Calculated properties

monoclinic Bi2Se3 in P2_1/m by PET-OMat-S+D3(BJ) (machine-learned potential) -> mean atomic volume 30 Å³ per atom [expt.: Bi2Se3 (R-3m): volume = 28.38 Å³/atom (diffraction)]
tetragonal AlNiCoTi in P4_222 by MACE-MPA-0 (machine-learned potential) -> mean atomic volume 13 Å³ per atom
tetragonal La5As4P in I4/mmm by DFT (PBEsol) -> mean atomic volume 28 Å³ per atom
tetragonal Ge2Hg2STe3 in P4/mmm by DFT (PBEsol) -> mean atomic volume 25 Å³ per atom
tetragonal Pd5Ir3 in P4/mmm by DFT (PBEsol) -> mean atomic volume 14 Å³ per atom
trigonal Sb4S3Se2Te in P3m1 by DFT-LDA -> mean atomic volume 25 Å³ per atom
rhombohedral Al4InAs4Sb in R3m, (0001) biaxial strain, ε = +0.5% by r2SCAN meta-GGA -> mean atomic volume 25 Å³ per atom
tetragonal AuNaRb2H6 in I4/mmm by PET-MAD-S 1.6 (machine-learned potential) -> mean atomic volume 17 Å³ per atom